DFT results

crystal, symmetry, system, functional, remark, result, experiment
Rb2SCl6, Fm-3m, -, HSE06, -, calculated smallest direct gap 3.108 eV, -
Mg2STe, P3m1, -, r2SCAN, -, calculated smallest direct gap 2.066 eV, -
cubic Be3ZnSe4, P-43m, at 7.5 GPa, HSE06, -, calculated smallest direct gap 3.376 eV, -
trigonal Sr3Li2Mg2P4, P-3m1, -, HSE06, -, calculated smallest direct gap 2.450 eV; hole mass (harmonic mean over directions) 0.402 m_e; shear modulus (Hill average) 41.67 GPa; Young's modulus (Hill average) 98.75 GPa; elastic constant C11 113.5 GPa; elastic constant C12 26.47 GPa, -
MgSO4, I-4, -, r2SCAN, -, calculated smallest direct gap 6.407 eV, -
Ruddlesden–Popper Sr3Ti2O7, -, -, MGGAC, -, calculated smallest direct gap 2.931 eV, -
trigonal Sn4HfS4Se6, P3m1, in the unit cell of Sn4GeS4Se6, optB88-vdW, -, calculated smallest direct gap 0.955 eV, -
B3 AlSb, -, "ε_biax = +2% in the (111) plane, all other strains zero", HSE06, -, calculated smallest direct gap 1.743 eV, "unstrained AlSb (zincblende, F-43m): smallest direct gap 2.3 eV (295 K, critical point E0, electroreflectance)"
monoclinic BiSbSTe2, Cm, -2% uniaxial deformation along [010], RS-DDH, -, calculated smallest direct gap 0.681 eV, -
trigonal MgCd2HgTe4, P3m1, -, HSE06, -, calculated smallest direct gap 1.141 eV, -
SrCu2O4, I41/a, -, r²SCAN0, -, calculated smallest direct gap 3.282 eV, -
Li5AuO2Te, P4/mmm, -, HSE06, -, calculated smallest direct gap 1.919 eV, -
Be3Zn2SeTe4, R3m, -2.25% uniaxial strain along [11-20], PBEsol, -, calculated smallest direct gap 1.062 eV, -
orthorhombic Mg2CdHgS2Se2, Pmm2, under biaxial strain of +1.5% in the (010) plane, r2SCAN, -, calculated smallest direct gap 1.577 eV, -
tetragonal CaHfN2, I-42d, -, HSE06, -, calculated smallest direct gap 3.741 eV; hole mass (harmonic mean over directions) 1.258 m_e, -
triclinic NaAlSnTeSe3, P1, at 4 GPa, PBEsol, -, calculated smallest direct gap 1.552 eV, -
3R-MoS2, -, +2% uniaxial deformation along [0001], HSE06+D3(BJ), -, calculated smallest direct gap 2.189 eV, -
tetragonal MgCd2Be2Te5, I-4m2, -, HSE06, -, calculated smallest direct gap 2.458 eV, -
rhombohedral Li4ZnN2, R-3m, -, TM, -, calculated smallest direct gap 2.000 eV, -
trigonal MgCdSTe, P3m1, +0.5% uniaxial deformation along [0001], HSEsol, -, "calculated smallest direct gap 1.450 eV; energy relative to the unstrained cell 0.083 meV/atom; uniaxial stress, positive in tension 0.308 GPa", -
tetragonal Ga2GeTe, I-42d, -, PBEsol+SOC, doubtful: the gap is so narrow that the bands may be crossed or inverted, calculated smallest direct gap 0.046 eV, -
BN, F-43m, +1.6% biaxial strain in the (110) plane, r2SCAN, -, calculated smallest direct gap 9.047 eV, "BN (hexagonal (layered), P63/mmc): smallest direct gap 6.42 eV (film, 300 K, photocurrent excitation spectroscopy)"
rhombohedral Sn3PO4F3, R3, -, vdW-DF2, -, calculated smallest direct gap 3.851 eV, "band gap 4.31 eV (powder, 295 K, diffuse reflectance)"
triclinic PdSe2Br6, P-1, at 1 GPa, GW (G₀W₀@r²SCAN), -, calculated smallest direct gap 2.294 eV, -